DFT results

With GGA-PBEsol, we obtain for Sc2HfZr3Al6 in C2 (Imm2 configuration, 33% heteroatomic pairs) (remark: doubtful: it relaxed to a cell whose proportions differ from the given one's by over 8%) a volume of 18.7 Å³/atom.

Calculations on LuScH2ClI3 in P3m1 with r²SCAN+D3(BJ) yield a volume of 22.8 Å³/atom.

Calculations on Ag2GeSiTe4 in Fmm2 (-1% axial strain in the [001] direction) with HSE06 hybrid DFT yield a volume of 30.8 Å³/atom.

Calculations on B5AlN4P2 in R3 (-1% biaxial strain in the (0001) plane) with rSCAN yield a volume of 8.8 Å³/atom.

With r2SCAN meta-GGA, we obtain for Li2MnCl4 in I-4 (spins parallel) a volume of 23.6 Å³/atom.

Calculations on HfTiZr2O2 in Cm with r2SCAN meta-GGA yield a volume of 14.9 Å³/atom.

With DFT-LDA, we obtain for TiPdAu in I4mm (-3% axial strain in the [110] direction) a volume of 15.0 Å³/atom.

With r2SCAN meta-GGA, we obtain for La2NiSnO6 in P4/mmm (external pressure of 4.5 GPa) a volume of 12.5 Å³/atom.

With r2SCAN meta-GGA, we obtain for WCu2Co in R-3m a volume of 12.9 Å³/atom.

Experiment gives TiRu (Pm-3m) a volume of 14.47 Å³/atom (diffraction). Calculations on B2 TiRu in Pm-3m with mBEEF yield a volume of 14.3 Å³/atom.

With PET-OMat-S (machine-learned potential), we obtain for Rh4Pd5 in I4/mmm a volume of 14.7 Å³/atom.

Calculations on Sc4C2SbAs in P-6m2 (biaxially strained by -1% in the (11-20) plane) with r2SCAN meta-GGA yield a volume of 17.1 Å³/atom.

With GGA-PBEsol, we obtain for Ga2Y3N5 in C2/m a volume of 12.9 Å³/atom.

Calculations on NbTa7 in P4/mmm with GAM yield a volume of 18.3 Å³/atom.

With MACE-MPA-0 (machine-learned potential), we obtain for CdTiP2O8 in C2/m a volume of 13.0 Å³/atom.

With r2SCAN meta-GGA, we obtain for Ba3HfTi2O9 in Amm2 a volume of 13.6 Å³/atom.

Calculations on Zr3PdNi3As4 in Pm with GGA-PBEsol yield a volume of 16.2 Å³/atom.

Calculations on NbMo3Se7Te in P3m1 with GFN1-xTB (tight binding) yield a volume of 19.3 Å³/atom.

With EAM (force field), we obtain for Mg2ZrAg in I4/mmm a volume of 20.3 Å³/atom.

Experiment gives unstrained IrSi (Pnma) a volume of 13.99 Å³/atom (diffraction). With PET-OMat-S (machine-learned potential), we obtain for MnP-type IrSi (biaxially strained by +0.5% in the (001) plane) a volume of 14.6 Å³/atom.

Experimentally, unstrained SiO2 (P3221) has a volume of 12.57 Å³/atom (diffraction). With BKS (force field), we obtain for SiO2 in I41/amd (+0.5% axial strain in the [100] direction) a volume of 20.6 Å³/atom.

Calculations on Be4FeGe in F-43m with r2SCAN meta-GGA yield a volume of 8.7 Å³/atom.

Calculations on Zn2HgS2Te in I-4m2 (external pressure of 1.5 GPa) with Stillinger-Weber (force field) yield a volume of 24.1 Å³/atom.

With GGA-PBEsol, we obtain for La6InGa2 in P-62m a volume of 29.8 Å³/atom.